Relaxed structures from a DFT study of Ge on Te's site in Bi2Te3 (R-3m)

They can include metastable forms and reference structures, such as a clean host or a free molecule. Learned potentials proposed many of the starting structures, and made any amorphous part.

A periodic cell (Bi20GeTe29, charge -2), relaxed in DD-RSH-CAM:
50
Lattice="-10.9873 3.8061 0 -2.1975 6.3435 -10.4599 -2.1975 -8.8809 -10.4599" pbc="T T T"
Bi -13.133 0.035 -18.862
Bi -8.75 0 -18.854
Te -10.992 -1.304 -17.107
Te -6.594 -1.331 -17.066
Te -8.823 2.498 -17.116
Te -13.277 2.462 -17.014
Ge -4.374 -2.514 -14.508
Te -13.149 -2.475 -14.27
Te -8.744 -2.457 -14.279
Te -10.978 1.343 -14.257
Te -6.591 1.289 -14.251
Te -13.188 5.093 -14.23
Te -8.754 5.126 -14.213
Bi -6.397 -3.66 -12.729
Bi -4.442 -0.266 -12.717
Bi -13.366 0.144 -12.725
Bi -10.948 -3.762 -12.493
Bi -8.82 0.013 -12.493
Bi -11.008 3.83 -12.482
Bi -6.571 3.793 -12.494
Bi -13.192 7.591 -12.487
Te -4.381 -5.071 -10.45
Te -13.174 -5.064 -10.446
Te -8.75 -5.076 -10.445
Te -11.013 -1.273 -10.423
Te -6.646 -1.302 -10.408
Te -2.206 -1.256 -10.429
Te -8.789 2.537 -10.437
Te -4.391 2.541 -10.401
Te -6.577 6.343 -10.441
Te -10.971 6.352 -10.44
Bi -2.223 -6.387 -8.368
Bi -8.872 -2.556 -8.427
Bi -4.426 -2.568 -8.394
Bi -11.023 1.232 -8.411
Bi -6.595 1.226 -8.408
Bi -2.201 1.258 -8.405
Bi -4.369 4.997 -8.406
Bi -8.777 5.061 -8.369
Te -8.819 -0.056 -6.662
Te -4.413 -0.055 -6.653
Te -11.006 3.746 -6.651
Te -2.234 -3.86 -6.637
Te -6.606 3.756 -6.633
Te -2.178 3.782 -6.626
Te -2.164 -1.225 -3.769
Te -8.764 2.588 -3.765
Te -4.329 2.602 -3.83
Bi -6.546 1.327 -2.034
Bi -2.172 1.32 -2.05
